Simulation summary

crystal	symmetry	system	method	remark	electron affinity χ [eV]	measured
monoclinic HfSSe5Sn2	Cm	isolated sheet, 1 layer	PBE+D3(BJ)	doubtful	5.55	-
tungsten disulfide	-	neutral V_S defect in a sheet, 36-atom cell	PBEsol	-	4.42	-
CsVAs2Te7	C2	(100) surface, 5.3 Å film	AM05	-	4.31	-
rocksalt magnesium selenide(110) slab	Fm-3m	3.9 Å film	PBEsol	-	3.80	-
Ga2AsSb	P3m1	(11-20) surface, 10.6 Å film	PBE	-	4.08	-
trigonal ordered CdSe0.5Te0.5(11-20) slab	P3m1	6.8 Å film	r2SCAN	-	3.85	-
wurtzite gallium nitride(10-10) slab	-	11.0 Å film	RPBE	-	3.80	electron affinity = 4.06 eV ((10-10) face, scanning tunnelling spectroscopy in vacuum)
Nowotny–Juza lithium zinc nitride(110) slab	-	8.6 Å film	HSE06@PBE	-	3.09	-
wurtzite GaP	P63mc	(11-20) surface, 7.8 Å film	WC	-	3.78	GaP (F-43m): electron affinity = 3.8 eV
SnSSe	C2/m	sheet, 1 layer	RPBE+D3	-	5.03	-
Sc2InGaO6	P-3m1	(10-10) surface, 11.7 Å film	WC	-	3.39	-
tetragonal silica(100) slab	I41/amd	5.3 Å film	PBE+D3	-	2.81	SiO2 (amorphous): electron affinity = 0.9 eV (300 K, approximate)